Calculated properties

monoclinic AgC₅N₆H₃ (space group P2₁/c) by MS0 -> volume 11.2 Å³ per atom [experiment: volume 10.72 Å³/atom (273 K, diffraction)]
tetragonal Bi₂Mg₄N (space group I4/mmm) by hybrid DFT (HSE06) -> volume 20.2 Å³ per atom
tetragonal Rb₂GeH₅F (space group I4mm) by hybrid DFT (HSE06) -> volume 16.2 Å³ per atom
tetragonal NbTi₄N₄ (space group I4/m) by hybrid DFT (HSE06) -> volume 10.5 Å³ per atom
rhombohedral nickel(II) titanate (space group R32), 88% unlike-species pairs, R32 ordering by PET-OMat-S (machine-learned potential) (remark: not the ground state) -> volume 10.3 Å³ per atom [experiment: NiTiO3 (R-3): volume 10.08 Å³/atom (diffraction)]
tetragonal Al₄Co₅Fe (space group P4/mmm), under 15 GPa pressure by DFT-PBEsol -> volume 10.5 Å³ per atom
Hf3MoC2N2 (space group R-3m) by PET-OMat-S (machine-learned potential) -> volume 11.6 Å³ per atom
trigonal ZnCd₃SSe₃ (space group P3m1) by Stillinger-Weber (force field) -> volume 25.5 Å³ per atom